| Formula | Space group | System | Theory | Result | observed |
|---|---|---|---|---|---|
| BeAlSiO5H | P21/c, monoclinic | - | PBE0 | bulk elastic modulus 157 GPa | bulk modulus 159 GPa (euclase, single crystal, isothermal, pressure derivative assumed 4, static compression) |
| HgCs2Cl4 | Pnma, orthorhombic | - | BLYP | lattice parameter a 10.219 Å; b lattice parameter 8.125 Å; c lattice constant 14.643 Å | a = 9.789, b = 7.541, c = 13.418 Å (diffraction, on the paper's own axes) |
| zinc-blende BeSe | - | using the r²SCAN-relaxed structure | HISS | computed band gap 3.88 eV | band gap 4.0 eV |
| alunite (KAl3S2O14H6) | - | - | LAK | shear modulus (isotropic average) 55.6 GPa; E (polycrystalline average) 133 GPa; orientation-averaged Poisson's ratio 0.192; elastic constant C11 200 GPa; elastic constant C12 54.2 GPa; elastic constant C13 31.9 GPa | - |
| WCl6 | R-3, rhombohedral | - | PBE | cell volume per atom 35.3 Å3/atom | volume 25.50 Å³/atom (diffraction) |
| Ni2SiO4 | Fd-3m, cubic | - | r2SCAN+D4 | lattice parameter a 8.026 Å | a = 8.043 Å (γ (spinel), 296 K, X-ray diffraction) |
| Cu3YBa2O7 | Pmmm, orthorhombic | - | PBE | elastic constant C33 133 GPa; elastic constant C44 48.4 GPa; elastic constant C66 81.5 GPa | - |
| covellite CuS | P63/mmc | - | PBEsol | lattice parameter a 3.739 Å; c lattice constant 16.178 Å | a = 3.796, c = 16.382 Å (covellite, single crystal, single-crystal XRD) |